Calculated properties

In experiments on GeS0.25Se0.75 (alloy, Pnma), the band gap is 1.27 eV (nanostructure, diffuse reflectance).
Q: What does vdW-DF-C09 give for ordered GeS0.25Se0.75 (Pmmm)?
A: The theoretical band gap is 0.0 eV.

Q: What does DFT (PBEsol) give for MgCdGa (I-4m2)?
A: The volume is 23 Å³/atom.

Q: What does DFT (PBE) give for InGa5N6 (P3m1)?
A: The volume is 12 Å³/atom.

Task: estimate the PBE+D3(BJ) result for MoReSe4 (P-6m2) (at 1 gigapascals).
Answer: density of states within about 0.2 eV of the Fermi level 0.532 states/eV per atom

Measurements on Ag (Fm-3m) find a volume of 17.05 Å³/atom (293 K, diffraction).
Task: estimate the DFT (PBE) result for Ag (Cmcm).
Answer: volume 19 Å³/atom

Task: estimate the DFT (PBE) result for Hf2GeNbO8 (Amm2) (remark: doubtful: it includes the strain energy of another functional's geometry).
Answer: energy of formation -2.7 eV/atom

Task: estimate the DFT (PBE) result for CdS (P6_3mc) (in the HgS lattice).
Answer: mean distance to the nearest neighbour 2.598 Å and mean distance from the Cd site to its 4 nearest neighbours 2.600 Å

Q: What does MACE-MPA-0 (machine-learned potential) give for B2 TiZn (Pm-3m) (initial structure: CsCl type)?
A: The shear modulus (Hill average) is 53.95 GPa, the Young's modulus (Hill average) is 138.6 GPa, the elastic constant C11 is 131.6 GPa, the elastic constant C12 is 95.06 GPa, the elastic constant C44 is 107.1 GPa and the Poisson's ratio (Hill average) is 0.285.

Task: estimate the MACE-MPA-0 (machine-learned potential) result for Mg2SnCdO4 (P4/mmm).
Answer: volume 13 Å³/atom

Q: What does SevenNet-l3i5+D3(BJ) (machine-learned potential) give for BiSbS3 (R3m)?
A: The volume is 24 Å³/atom.

Task: estimate the rigid-ion Morse (force field) result for 2H-CuAlO2.
Answer: lowest optical phonon at the zone centre (negative if imaginary) -83.24 cm⁻¹

Task: estimate the DFT (PBEsol) result for GaAlN2 (P3m1) (+2.4% biaxial strain in the (0001) plane).
Answer: volume 11 Å³/atom

When GeO2 (P3221) is measured, the band gap is 6.6 eV (hexagonal, quartz type).
Q: What does HSE03 give for hexagonal GeO2?
A: The theoretical smallest direct gap is 5.105 eV.

Task: estimate the DFT (PBEsol) result for Nb2CN (R-3m).
Answer: density of states within about 0.4 eV of the Fermi level 0.423 states/eV per atom

Q: What does revPBE+D3(BJ) give for Hg4CdSeTe4 (R3m) (in the Hg4ZnSeTe4 lattice)?
A: The theoretical band gap is 0.0 eV.

In experiments on Mg2SiO4 (Imma), a = 5.698, b = 11.462, c = 8.257 Å (single crystal, single-crystal diffraction at zero pressure, on the paper's own axes). In experiments on unstrained Mg2SiO4 (β, Imma), the density is 3.47 g/cm³ (298 K).
Q: What does DFT (PBEsol) give for wadsleyite (Mg2SiO4) (Imma) (+0.5% uniaxial strain along [001])?
A: The lattice constant a is 5.706 Å, the lattice constant b is 11.45 Å, the lattice constant c is 8.303 Å, the density is 3.447 g/cm³, the mean distance to the nearest neighbour is 1.788 Å and the shortest distance from Mg to its first shell of neighbours is 2.018 Å.

Q: What does PET-MAD-S 1.6 (machine-learned potential) give for rock-salt HfC (Fm-3m) (-1% biaxial strain in the (110) plane)?
A: The volume is 12 Å³/atom.

Task: estimate the DFT (PBE) result for MnNi2 (P-3m1).
Answer: density of states within about 0.2 eV of the Fermi level 1.778 states/eV per atom, mean Fermi velocity 2.477 10⁵ m/s, shear modulus (Hill average) 105.3 GPa, Young's modulus (Hill average) 276.4 GPa, elastic constant C11 418.5 GPa and elastic constant C12 197.7 GPa

Q: What does DFT (PBEsol) give for In3Al2P2As3 (R3m)?
A: The hole mass (harmonic mean over directions) is 0.147 m_e.

Measurements on CoFe (phase not stated) find a density of 8.3 g/cm³ (Permendur, nominal 50% Co).
Task: estimate the DFT (PBEsol) result for CoFe (R-3m).
Answer: lattice constant a 2.489 Å, lattice constant c 12.08 Å, density 8.822 g/cm³, mean distance to the nearest neighbour 2.474 Å and shortest distance from Co to another atom 2.474 Å

Task: estimate the EAM (force field) result for NiAg (P-6m2) (remark: without LO-TO splitting).
Answer: top optical phonon 226 cm-1

Q: What does DFT (PBEsol) give for a free-standing 2D crystal of TaWSe4 (biaxially strained in plane by +0.75%)?
A: The mean distance to the nearest neighbour is 2.546 Å, the height between the outermost atoms is 3.349 Å, the shortest distance from W to its first shell of neighbours is 2.540 Å and the longest distance from W to its first shell of neighbours is 2.546 Å.

Task: estimate the DFT-LDA result for Sn (Pm-3m).
Answer: density of states within about 0.4 eV of the Fermi level 0.556 states/eV per atom

Q: What does DFT (PBE) give for GeC (Cm) (uniaxial [010] strain of -1.2%)?
A: The theoretical band gap is 0.0 eV.